1. Mg3Se2S (Cmc21), +1% biaxial strain in the (010) plane: PBEsol calculated Eg 2.73 eV
2. InGaPAs (Pm, #6): PBEsol+D3 calculated Eg 0.29 eV
3. GeSnO2 (P4mm, #99): HSE06 calculated Eg 1.35 eV
4. willemite-II trisilicon tetranitride, +1.2% equibiaxial strain in (111): PBE0@PBE calculated Eg 6.06 eV [observed: unstrained Si3N4 (amorphous): band gap 5.0 eV (approximate value)]
5. TiSe2O6 (P21/c, #14): PBE0 calculated Eg 4.68 eV
6. anatase-type ZrO2 (I41/amd), -1.5% uniaxial strain along [001]: GW (G₀W₀@PBEsol) calculated Eg 5.66 eV [observed: unstrained ZrO2 (P21/c): band gap 5.5 eV]
7. WMoS3Te (P3m1, #156), +3% equibiaxial strain in (0001): HSE06 (remark: doubtful: the step to a band edge, which was taken from another method's bands, may not hold here) calculated Eg 0.00 eV
8. wurtzite AlSb (P63mc), -1.2% biaxial strain in the (11-20) plane: PBEsol calculated Eg 0.85 eV [observed: unstrained AlSb (zincblende, F-43m): band gap 1.58 eV (300 K)]
9. Bi2O2ICl (Pmn21, #31): HSE06@PBE calculated Eg 2.84 eV [observed: Bi2O2ICl (alloy, P4/nmm): band gap 1.86 eV (optical absorption edge)]
10. Cs2LiInCl6 (P4/mmm), +1.2% uniaxial strain along [110]: HSE06@PBE calculated Eg 2.29 eV
11. LiNaClBr (R3m, #160), -3% equibiaxial strain in (0001): PBE0@PBE calculated Eg 6.33 eV
12. Sc2InGaO6 (R3, #146), +1% equibiaxial strain in (11-20): PBE calculated Eg 3.73 eV
13. Hf2ZrS3Se3, 2D form, εxx = +2%, other strain components zero, x ∥ shortest lattice vector: HSE06@PBE calculated Eg 1.70 eV
14. RbH (P63/mmc): MS2 calculated Eg 3.64 eV [observed: RbH (Fm-3m): band gap 4.91 eV (powder, optical transmission)]
15. K3Cl2Br (P-3m1, #164), -1% equibiaxial strain in (0001): PBE0 calculated Eg 6.58 eV
16. Cu2Au2TeSe (Amm2): LDA calculated Eg 0.00 eV
17. LiNbO2 (P63/mmc), +1% biaxial strain in the (11-20) plane: HSE06@PBE calculated Eg 2.31 eV
18. InGa2Al3P6 (Cm, #8), +1.6% axial strain along [001] at fixed cross-section: PBEsol+D3 calculated Eg 1.36 eV
19. BeCd3S2Se2 (P3m1), +1% biaxial strain in the (11-20) plane: HSE06@PBE calculated Eg 1.68 eV
20. MgLaYO4 (I4mm, #107), in the MgLaScO4 lattice: HSE06 calculated Eg 4.29 eV
21. zincblende SnGe, 6 GPa: PBE calculated Eg 0.00 eV
22. aluminium dichloride (Pnna, #52), in the GaCl2 lattice: PW91 calculated Eg 3.23 eV
23. SnGePCl, 2D form, +0.75% in-plane biaxial strain: PBE calculated Eg 1.18 eV
24. Ti4Ir5Ni (P4/mmm, #123): r²SCAN+rVV10 calculated Eg 0.00 eV
25. CuZr (Cmcm), -3% biaxial strain in the (100) plane: r²SCAN calculated Eg 0.00 eV
26. HfNb3O8 (Pmm2, #25): PBE calculated Eg 0.00 eV
27. GaAlN2 (P3m1): r²SCAN+rVV10 calculated Eg 3.03 eV
28. LuLiH2F2 (R3m, #160): HSE06@PBE calculated Eg 5.39 eV
29. Ga2InP2As (Imm2, #44): PBEsol calculated Eg 0.67 eV
30. Ba2HfS4 (I4/mmm, #139): PW91 calculated Eg 0.83 eV
31. ZrNbN2 (Imma), -0.5% uniaxial strain along [100]: PBEsol calculated Eg 0.00 eV
32. CdHgBr4, sheet: GLLB-SC calculated Eg 3.77 eV